Task: estimate the r²SCAN+rVV10 result for Cs2HgO (cesium mercury oxide) (space group #160).
Answer: V/N 32.8 A^3/atom

Task: estimate the DFT-r2SCAN result for CaPd2P2 (space group I4/mmm).
Answer: V/N 16.7 A^3/atom

Task: estimate the DFT-PBEsol result for BaPd2H4 (space group I4/mmm).
Answer: V/N 11.3 A^3/atom

Task: estimate the r²SCAN+rVV10 result for PtGeS (space group Pca21).
Answer: V/N 16.9 A^3/atom

Q: What does DFT-r2SCAN give for NaSnAs (sodium tin arsenide) (space group #186)?
A: The V/N is 27.4 A^3/atom.

Task: estimate the optB86b-vdW result for HgIn2Te2Cl4 (space group #10).
Answer: V/N 31.2 A^3/atom

Q: What does r²SCAN+rVV10 give for SrNb2WSe6 (space group P-62m)?
A: The V/N is 24.3 A^3/atom.

Q: What does DFT-r2SCAN give for BaSrTiO4 (barium strontium titanium oxide) (space group #107)?
A: The V/N is 14.5 A^3/atom.

Q: What does DFT-r2SCAN give for Sr5Hg7Ti12O36 (strontium mercury titanium oxide) (space group #71)?
A: The V/N is 11.6 A^3/atom.

Q: What does DFT-r2SCAN give for BeS (beryllium sulfide) (space group #223)?
A: The V/N is 18.0 A^3/atom.

Task: estimate the HSE06+D3 result for TlInI2 (space group Fm-3m).
Answer: V/N 35.1 A^3/atom

Task: estimate the DFT-r2SCAN result for MgZn3Ti2O8 (magnesium zinc titanium oxide) (space group #17).
Answer: V/N 10.7 A^3/atom

Q: What does DFT-r2SCAN give for CsBr2F (space group #10)?
A: The V/N is 33.9 A^3/atom.

Task: estimate the r²SCAN+rVV10 result for BeF2 (beryllium fluoride) (space group #217).
Answer: V/N 15.3 A^3/atom
Experimentally, it has a volume of 17.24 Å³/atom (diffraction).

Task: estimate the DFT-r2SCAN result for RbKTeSe2 (space group #14).
Answer: V/N 34.4 A^3/atom

Q: What does DFT-r2SCAN give for LiY3SiSe6S (space group #173)?
A: The V/N is 22.5 A^3/atom.

Q: What does DFT-r2SCAN give for MgHf2S4 (magnesium hafnium sulfide) (space group #12)?
A: The V/N is 19.7 A^3/atom.

Task: estimate the rev-vdW-DF2 result for (NF4)(HF2) (space group #119).
Answer: V/N 13.2 A^3/atom

Q: What does DFT-r2SCAN give for ReB3 (rhenium boride) (space group #187)?
A: The V/N is 8.4 A^3/atom.

Task: estimate the DFT-r2SCAN result for CsCl-type IrGa.
Answer: V/N 13.9 A^3/atom
Experiment gives it a volume of 13.55 Å³/atom (diffraction).

Task: estimate the DFT-r2SCAN result for PmInTe2 (promethium indium telluride) (space group #166).
Answer: V/N 35.4 A^3/atom

Task: estimate the DFT-r2SCAN result for HfTiN (hafnium titanium nitride) (space group #65).
Answer: V/N 13.8 A^3/atom

Task: estimate the r²SCAN+rVV10 result for AgZnGaTe3 (silver zinc gallium telluride) (space group #20).
Answer: V/N 29.4 A^3/atom

Task: estimate the r²SCAN+rVV10 result for Sr3Cd6Sb4P2 (space group #12).
Answer: V/N 28.0 A^3/atom

Task: estimate the DFT-r2SCAN result for Na2Al2O(BO3)2 (space group P312).
Answer: V/N 11.8 A^3/atom
Experimentally, Na2Al2O(BO3)2 (P-31c) has a volume of 11.78 Å³/atom (diffraction).

Q: What does DFT-r2SCAN give for Li2BeSi (space group P63mc)?
A: The V/N is 13.9 A^3/atom.

Task: estimate the r²SCAN+rVV10 result for AlSbO3 (space group R-3).
Answer: V/N 13.9 A^3/atom

Task: estimate the DFT-r2SCAN result for Ba3Sr2Ge3 (space group Cmcm).
Answer: V/N 37.1 A^3/atom

Q: What does r²SCAN+rVV10 give for Cu3TiS4 (space group P-43m)?
A: The V/N is 19.6 A^3/atom.

Task: estimate the DFT-r2SCAN result for Y2AlTaO7 (space group P21).
Answer: V/N 11.7 A^3/atom

Task: estimate the r²SCAN+rVV10 result for NaPbBi (space group P-6m2).
Answer: V/N 29.9 A^3/atom

Q: What does DFT-r2SCAN give for Th2B (thorium boride) (space group #166)?
A: The V/N is 26.5 A^3/atom.